Calculated properties

| crystal | symmetry | case | method | remark | calculated band gap [eV] | expt. |
|---|---|---|---|---|---|---|
| rhombohedral Ir1 Ru6 | R-3m | - | hybrid DFT (HSE06) | - | 0.00 | - |
| tetragonal Au2 In3 Pt1 | P4/mmm | - | DFT (r2SCAN) | - | 0.00 | - |
| hexagonal S2 W1 | P-6m2 | +1.5% equibiaxial strain in (0001), other strain components zero | HSE06+D3 | - | 1.53 | S2 W1 (P-6m2): band gap 2.38 eV (film, 1 layer, 300 K, scanning tunnelling spectroscopy) |
| orthorhombic Ge1 Li2 O3 | Cmc2_1 | - | DFT-PBEsol | - | 3.67 | optical gap 6.0 eV |
| α-rhombohedral B | - | (11-20) biaxial strain, ε = +0.8% | hybrid DFT (HSE06) | - | 2.03 | unstrained B (β, R-3m): band gap 1.5 eV (300 K) |
| trigonal Fe2 Si1 | P-3m1 | [0001] axis strained uniaxially by +1.6% | hybrid DFT (HSE06) | - | 0.00 | - |
| hexagonal Hf6 Sb2 V1 | P-62m | - | hybrid DFT (HSE06) | - | 0.00 | - |
| HfPt2Se4Te2 | Cm | - | r²SCAN+D3(BJ) | doubtful: the gap is so narrow that the bands may be crossed or inverted | 0.12 | - |
| monoclinic Hf1 Pt1 Te4 | C2/m | - | vdW-DF-cx | - | 0.00 | - |
| hexagonal Te8 V1 W3 | P-6m2 | - | PBEsol+DMFT | - | 0.00 | - |
| rocksalt BeO | - | - | HSE06@PBE | - | 10.34 | BeO (wurtzite, P63mc): band gap 10.6 eV |
| tetragonal Mo1 O5 Sr2 | I4mm | with the lattice vectors of Ba2MoO5 | GW (G₀W₀@HSE06) | - | 5.35 | - |
| rhombohedral Ga1 Ni1 O6 Pb2 | R3 | - | TM | - | 0.00 | - |
| monoclinic Nb1 Se8 Sn2 Zr1 | Pm | - | HSE06+D3(BJ) | - | 0.00 | - |
| monoclinic Hg1 S1 Se3 Zn3 | Cm | - | hybrid DFT (HSE06) | - | 1.59 | - |
| cubic Mg1 Ni4 Ti1 | F-43m | with the lattice vectors of MgZrNi4 | DFT (r2SCAN) | - | 0.00 | - |
| orthorhombic Au6 Bi1 Pb1 | Pmm2 | - | LDA (VWN) | - | 0.00 | - |
| monoclinic Cs2 K1 Mg2 Te4 Tl1 | Cm | [100], [010] shear strain component = +4.5% | revPBE0 | - | 3.11 | - |
| rhombohedral Pb1 Te4 Zn3 | R3m | - | HSEsol | - | 1.18 | - |
| rhombohedral Cd3 S3 Se2 Zn2 | R3m | - | SOGGA | - | 0.49 | - |
| Co4GeSi | P4/mmm | on the lattice of Pt4GeSi | DFT-PBEsol | - | 0.00 | - |
| β-Li3N | P63/mmc | - | HLE16 | - | 2.16 | Li3N (P6/mmm): band gap 2.2 eV (300 K) |
| monoclinic Ag1 O7 Sc1 V2 | C2 | [100] axis strained uniaxially by -0.8% | hybrid DFT (HSE06) | - | 3.46 | - |
| L10 NiFe | P4/mmm | [110] axis strained uniaxially by +1.5% | LDA (VWN) | - | 0.00 | - |